First-principles data

| Crystal | Symmetry | System | Functional | Remark | Result | measured |
|---|---|---|---|---|---|---|
| tetragonal AlCrMn₂N | P4/mmm, #123 | - | rSCAN | - | net magnetic moment 0.7 μB/atom | - |
| hexagonal C₂MgSc₂ | P-6m2, #187 | +0.5% biaxial strain in the (0001) plane | PBE | - | energy relative to the unstrained cell 0.488 meV/atom; mean in-plane stress, positive in tension 1.153 GPa | - |
| trigonal C₃NbTaTi | P3m1, #156 | on the lattice of VTaNbC3 | vdW-DF | - | density of states within about 0.2 eV of the Fermi level 0.318 states/eV per atom | - |
| monoclinic GeS₃Sn₄Te₂ | Cm, #8 | - | PET-MAD-S 1.6 (machine-learned potential) | doubtful: it relaxed to a cell whose proportions differ from the given one's by over 8% | shear modulus (Hill average) 17.30 GPa; Young's modulus (Hill average) 43.22 GPa; Poisson's ratio (Hill average) 0.249; longitudinal speed of sound in a polycrystal 3.101 km/s; transverse speed of sound in a polycrystal 1.792 km/s; elastic Debye temperature 195.7 K | - |
| tetragonal MoO₁₂W₃ | P4/mmm, #123 | -3% uniaxial strain along [001], other dimensions held | PBEsol | - | energy relative to the unstrained cell 27.74 meV/atom; uniaxial stress, positive in tension -22.16 GPa | - |
| tetragonal CoFe₄Ni₃ | I4/mmm, #139 | +3% uniaxial strain along [001] | r2SCAN | - | density of states within about 0.2 eV of the Fermi level 0.700 states/eV per atom; spin polarisation near the Fermi level -63.26 %; largest spin moment on one atom 2.801 μB | - |
| zinc-blende GeSi | F-43m, #216 | - | GFN1-xTB (tight binding) | - | shear modulus (Hill average) 39.23 GPa; Young's modulus (Hill average) 100.5 GPa; energy relative to the P3m1 structure 1.37 meV/atom; Poisson's ratio (Hill average) 0.281; Vickers hardness (empirical estimate) 5.923 GPa | - |
| Ag2MnSnS4 | I-42m | +1% biaxial strain in the (001) plane | PBEsol | doubtful | density of states within about 0.2 eV of the Fermi level 0.091 states/eV per atom; spin polarisation near the Fermi level 21.16 % | - |
| ZnNiCo4S8 | F-43m | - | PET-OMat-S (machine-learned potential) | - | volume 15 Å³/atom | - |
| orthorhombic BaCl₂F₂Sr | Imma, #74 | -0.5% uniaxial strain along [010] | PBE | - | calculated smallest direct gap 5.670 eV | - |
| trigonal Ba₂O₉SrTi₃ | P-3m1, #164 | -1% uniaxial strain along [11-20] | rigid-ion Morse (force field) | - | energy relative to the unstrained cell 0.961 meV/atom; uniaxial stress, positive in tension -2.482 GPa | - |
| NiSi2 | I4/mmm | - | PW91 | - | density of states at the Fermi level 0.567 states/eV per atom; mean Fermi velocity 6.259 10⁵ m/s | - |
| hexagonal AsF₂KPb₂ | P-6m2, #187 | at 2 GPa | PBEsol | - | lattice constant a 3.865 Å; lattice constant c 10.16 Å; density 7.156 g/cm³; mean distance to the nearest neighbour 2.781 Å; mean distance from the As site to its 6 nearest neighbours 2.863 Å | - |
| monoclinic AlLa₂LuO₆ | C2/m, #12 | -0.8% uniaxial strain along [001] | PBE+D3 | - | mean electron effective mass 0.82 m_e | - |
| tetragonal O₄SiZr | P-42₁m, #113 | - | rigid-ion Morse (force field) | - | volume 11 Å³/atom | O4SiZr (I41/amd): volume 10.86 Å³/atom (diffraction) |
| O1-NiO₂ | P-3m1, #164 | +1% biaxial strain in the (0001) plane, other dimensions held | PBE+D3(BJ) | - | energy relative to the unstrained cell 2.175 meV/atom; mean in-plane stress, positive in tension 3.855 GPa | - |
| monoclinic Au₂Ni₅ | C2/m, #12 | -2% biaxial strain in the (001) plane | MACE-MPA-0 (machine-learned potential) | - | energy relative to the unstrained cell 7.472 meV/atom; mean in-plane stress, positive in tension -4.737 GPa | - |
| hcp Hf | P63/mmc | -0.75% biaxial strain in the (10-10) plane | r2SCAN | - | volume 22 Å³/atom | unstrained Hf (P63/mmc): volume 22.35 Å³/atom (diffraction) |
| HgZnTe2 | P3m1 | - | PBE | - | lowest optical phonon at the zone centre (negative if imaginary) 25.82 cm⁻¹ | - |
| AlBiFe2O6 | R3 | on the lattice of ScBiFe2O6 | PBE | - | mean distance to the nearest neighbour 2.005 Å; mean distance from the Al site to its 6 nearest neighbours 1.997 Å | - |
| YScTa2O8 | P2 | - | PBEsol | - | mean electron effective mass 2.61 m_e | - |
| TaSbCl | P3m1 | at 6 GPa | PBE+D3(BJ) | - | density of states within about 0.2 eV of the Fermi level 0.427 states/eV per atom; mean Fermi velocity 5.510 10⁵ m/s | - |
| TaWS4 | P-3m1 | +1.2% biaxial strain in the (0001) plane | PBE+D3(BJ) | - | energy relative to the unstrained cell 4.350 meV/atom; mean in-plane stress, positive in tension 3.287 GPa | - |
| hexagonal AlC₄SiW₆ | P-6m2, #187 | on the lattice of Ti6AlSiC4 | PW91 | - | density of states within about 0.4 eV of the Fermi level 0.618 states/eV per atom | - |
| cubic perovskite O₃SrTi | - | -2% uniaxial strain along [110] | PW91 | doubtful | hole mass (harmonic mean over directions) 1.183 m_e | - |
| trigonal Ge₂SSe₃ | P3m1, #156 | - | r2SCAN+D3(BJ)+SOC | doubtful: it includes the strain energy of another functional's geometry | formation energy -0.2 eV/atom | - |
| Fe3Si | P63/mmc | - | PBEsol | - | formation energy -0.3 eV/atom | Fe3Si (Fm-3m): formation enthalpy -93.8 kJ/mol (298 K) |
| orthorhombic O₆Pb₂TiZr | Amm2, #38 | +2.25% biaxial strain in the (001) plane, other dimensions held | SevenNet-0 (machine-learned potential) | - | energy relative to the unstrained cell 11.29 meV/atom; mean in-plane stress, positive in tension 5.289 GPa | - |
| hexagonal C₂NbTa | P-6m2, #187 | - | WC | doubtful: it includes the strain energy of another functional's geometry | formation energy -0.5 eV/atom | - |
| SnSiO4 | C2 | - | PBE | - | hole mass (harmonic mean over directions) 2.023 m_e | - |
| cubic BaNaNbO₆Ti | F-43m, #216 | - | r2SCAN | - | volume 13 Å³/atom | - |
| WS2 | P63/mmc | - | SevenNet-l3i5+D3(BJ) (machine-learned potential) | - | volume 18 Å³/atom | volume 17.68 Å³/atom (diffraction) |